Computed values

compound & space group & system & theory & remark & volume [Å³ per atom] & expt. \\
\hline
AlW2VO8 & P2/c & - & PBE+U & - & 10.9 & - \\
rock salt CsCl & - & +2% strain applied along the [110] axis & PBEsol & - & 41.1 & unstrained CsCl (Fm-3m): volume 43.24 Å³/atom (diffraction) \\
AgMn3Fe2O8 & R3m & at a pressure of 3 GPa & SevenNet-0 (machine-learned potential) & doubtful: it relaxed to a cell whose proportions differ from the given one's by over 8% & 11.5 & - \\
orthorhombic tridymite (SiO2) & C222_1 & - & WC & - & 14.0 & volume 15.08 Å³/atom (diffraction) \\
wurtzite AlN & - & - & r2SCAN+SOC & - & 10.4 & volume 10.43 Å³/atom (diffraction) \\
Nb3Al3C5 & P63/mmc & at 5 GPa & PBEsol & - & 10.8 & - \\
ordered InP0.6As0.4 & I-4m2 & +1% strain applied along the [100] axis & PBE & - & 27.8 & - \\
MgZnGeO4 & Imma & +1% strain applied along the [100] axis & rigid-ion Morse (force field) & - & 10.4 & - \\
ordered SrZr0.5Hf0.5O3 & P4/mmm & - & PBE & - & 14.4 & - \\
ordered W0.5Mo0.5S2 & P-6m2 & (0001) in-plane biaxial strain of +2% & GFN1-xTB (tight binding) & - & 17.9 & - \\
cubic perovskite SrFeO3 & Pm-3m & - & PBEsol & - & 10.9 & - \\
ordered Mg0.4Cd0.2Zn0.4O & R3m & +3% strain applied along the [0001] axis & PBEsol & - & 12.8 & - \\
MgCu2-type BaPd2 & - & - & PET-OMat-S (machine-learned potential) & - & 22.3 & - \\
YLuSi2O7 & C2 & (001) in-plane biaxial strain of -0.75% & PBE & - & 12.9 & - \\
RbLaMoO5 & P4/nmm & at a pressure of 3 GPa & PET-OMat-S (machine-learned potential) & - & 17.0 & - \\
ordered Ga0.5Al0.5As0.875Sb0.125 & Pm & -2% strain applied along the [001] axis & PET-OMAD-S (machine-learned potential) & - & 23.2 & - \\